Compound  Space group  Case  experiment  Functional  Volume [Å³ per atom]
diamond-cubic Ge  Fd-3m  at 3 GPa  Ge (Fd-3m) at ambient pressure: volume = 22.63 Å³/atom (298 K, diffraction)  MS1  22.0